Task: estimate the r2SCAN+rVV10 result for AgNi$_2$In [P6$_3$/mmc] (on the lattice of MgNi2In).
Answer: theoretical band gap 0.00 eV

Q: What does HSE06+D3(BJ) give for TiNbSe$_4$ [P-3m1]?
A: The theoretical band gap is 0.00 eV.

Q: What does HSE06 hybrid DFT give for LuBiO$_4$ [P2/c] (remark: doubtful)?
A: The theoretical band gap is 2.34 eV.

Q: What does r2SCAN0 give for BiCuSeO [P4/nmm] (-1.5% biaxial strain in the (001) plane)?
A: The theoretical band gap is 2.29 eV.
In experiments on unstrained BiCuSeO (ZrSiCuAs type, P4/nmm), the band gap is 0.8 eV (indirect).

Task: estimate the HSE06 hybrid DFT result for ordered In$_{0.5}$Al$_{0.5}$S$_{0.5}$Te$_{0.5}$ [Pm].
Answer: theoretical band gap 1.25 eV

Task: estimate the HSE06 hybrid DFT result for HgZnC4N4S4 [I-4].
Answer: theoretical band gap 3.64 eV

Q: What does WC give for molybdenum ditelluride [P-6m2] (+2% biaxial strain in the (0001) plane)?
A: The theoretical band gap is 0.85 eV.
Measurements on unstrained MoTe2 (2H hexagonal, P63/mmc) find a band gap of 0.83 eV.

Task: estimate the rVV10 result for TeAsI [P3m1].
Answer: theoretical band gap 0.88 eV

Q: What does r2SCAN meta-GGA give for RuIn$_3$ [P4$_2$/mnm] (+2% biaxial strain in the (110) plane)?
A: The theoretical band gap is 0.33 eV.

Q: What does r2SCAN0 give for MgV$_2$S$_6$ [C2/m]?
A: The theoretical band gap is 2.33 eV.

Task: estimate the PBEsol+D3 result for Ga$_2$AlP$_3$ [C222] (on the lattice of Ga2AlAs3).
Answer: theoretical band gap 1.33 eV

Q: What does HSE12s give for SrCdSi [I-4m2]?
A: The theoretical band gap is 0.00 eV.

Q: What does r2SCAN meta-GGA give for Sn$_3$Cu$_2$In [P-6m2]?
A: The theoretical band gap is 0.00 eV.

Task: estimate the HSE06+D3 result for SiCl$_3$ [R-3].
Answer: theoretical band gap 6.40 eV

Task: estimate the DD-RSH-CAM result for nitrogen [C222$_1$] (at 3 GPa).
Answer: theoretical band gap 13.74 eV
In experiments on N2 (Pa-3), the optical gap is 8.5 eV (film, 6 K, VUV absorption).

Q: What does QSGW give for Ca$_2$CdO$_3$ [P-3m1]?
A: The theoretical band gap is 5.17 eV.